DFT results

Q: What does DFT (PBEsol) give for substitutional Fe on the Ti site (Fe(Ti)) (site 2 of 2) in N2 Ti4 Zr1 in #166 (1-in-16 replacement)?
A: The near-Fermi-level density of states (DOS, window half-width ≈ 0.4 eV) is 0.885 states/eV per atom, the spin polarization P close to the Fermi level is -2.87 %, the total magnetic moment per cell is 0.638 μ_B and the largest on-site spin moment is 1.156 μ_B.

Q: What does DFT-LDA give for a neutral O vacancy (next to 1 Al and 3 Ga) in CuGa4AlO8 in F-43m (28-atom cell)?
A: The near-Fermi-level density of states (DOS, window half-width ≈ 0.4 eV) is 0.271 states/eV per atom.

Task: estimate the r2SCAN+SOC result for Ca1 P1 Pt1 in #194.
Answer: near-Fermi-level density of states (DOS, window half-width ≈ 0.2 eV) 0.473 states/eV per atom

Q: What does DFT (PBEsol) give for Co2 Cs1 Se2 in #139?
A: The a-axis length is 3.836 angstrom and the unit cell dimension c is 14.21 angstrom.
In experiments on it, a = 3.842, c = 15.041 Å (100 K, neutron powder diffraction).

Q: What does MACE-MPA-0+D3(BJ) (machine-learned potential) give for Al1 As2 Ga5 Sb4 in #6?
A: The bulk modulus is 57 GPa.

Q: What does r2SCAN+D3(BJ)-ATM give for the (100) surface of Ag1 Al1 Cd2 Se4 in #121 (thickness t = 15.0 Å) (remark: doubtful: it includes the strain energy of another functional's geometry)?
A: The E_surf is 0.68 J/m^2.

Q: What does DFT-LDA give for a neutral vacant Cs site (Va(Cs)) (10-fold site) in ordered Cs2S0.5Se0.5 in #166 (24-atom simulation cell, with respect to the elemental phases) (remark: doubtful: it includes the strain energy of another functional's geometry)?
A: The energy of formation is 2.68 eV.

Task: estimate the PET-OMAD-S (machine-learned potential) result for ordered Ti2PdSi0.5Ge1.5 in #38.
Answer: average volume per atom 15.2 A^3/atom

Q: What does DFT (PBEsol) give for a (11-20) slab of Ge2 Mg1 Sr1 Zn2 (ca. 9 Å thick, in the ordered crystal's own setting, outermost Zn sites occupied by In)?
A: The mean distance to the closest neighbouring atom is 2.697 angstrom, the thickness excluding van der Waals radii is 7.579 angstrom and the distance from a substituent to the closest unsubstituted atom of the slab is 2.705 angstrom.

Q: What does HSE06 hybrid DFT give for the (001) surface of Au1 Zr8 in #139 (thickness t = 8.4 Å)?
A: The work function is 3.54 eV.

Q: What does HSEsol give for substitutional Sb on the S site (Sb(S)) (site 1 of 7) in ordered TaSnS3.5Se0.5 in #156 (1-in-28 replacement)?
A: The near-Fermi-level density of states (DOS, window half-width ≈ 0.4 eV) is 0.279 states/eV per atom.

Q: What does r2SCAN meta-GGA give for the (100) surface of La1 Rh2 Si2 in #139 (thickness t = 6.1 Å)?
A: The near-Fermi-level density of states (DOS, window half-width ≈ 0.2 eV) is 0.698 states/eV per atom.